Computed values

| formula | space group | case | theory | remark | theoretical electronic band gap [eV] | observed |
|---|---|---|---|---|---|---|
| hexagonal WSi2 | P6222 | - | LAK | - | 0.25 | WSi2 (hexagonal, P6222): band gap = 0.4 eV (film, thermal gap from intrinsic region above 800 K, metastable phase, sheet resistivity vs temperature) |
| MgGeTe₃ | No. 6 | (001)-plane biaxial strain: -2.4% | PBE0 | doubtful: the step to a band edge, which was taken from another method's bands, may not hold here | 1.37 | - |
| dolomite-type CdMgC₂O₆ | - | - | PW91 | - | 3.83 | - |
| GeSi2O6 | C2 | - | mBJ | - | 6.91 | - |
| Nb₃RuCN₂ | No. 107 | at 6 GPa | PBE | - | 0.00 | - |
| GaInAlN3 | P4mm | on the lattice of ScInAlN3 | rev-vdW-DF2 | - | 0.00 | - |
| RbTcO4 | I41/a | at 3 GPa | HSE06 | - | 4.84 | - |
| Al₅GaAs₆ | No. 157 | - | HSE06@PBE | - | 2.02 | - |
| ordered Si₁.₅Ge₀.₅C | No. 8 | - | AM05 | - | 0.00 | - |
| GaN | - | (0001)-plane biaxial strain: +0.75% | HSE06@PBE | - | 3.13 | unstrained GaN (wurtzite, P63mc): band gap = 3.51 eV (2 K) |
| HfMoS4 | - | sheet, +2.25% biaxial strain in its plane | PBE+SOC | - | 0.00 | - |
| ordered Ta₀.₂₅Nb₀.₇₅C | No. 166 | constrained to the TaNb₃N₄ lattice | PBEsol | - | 0.00 | - |
| Ge₄SSe₂Te | No. 6 | - | HSE06 | - | 1.17 | - |
| PbTiO₃ | No. 221 | constrained to the PbHfO₃ lattice | GW (G0W0@PBEsol) | - | 2.58 | - |
| SrCaTi2O6 | P4/mmm | on the lattice of BaCaTi2O6 | HSE06 | - | 3.20 | - |
| PdPt2Ni9 | P4/mmm | - | PBE | - | 0.00 | - |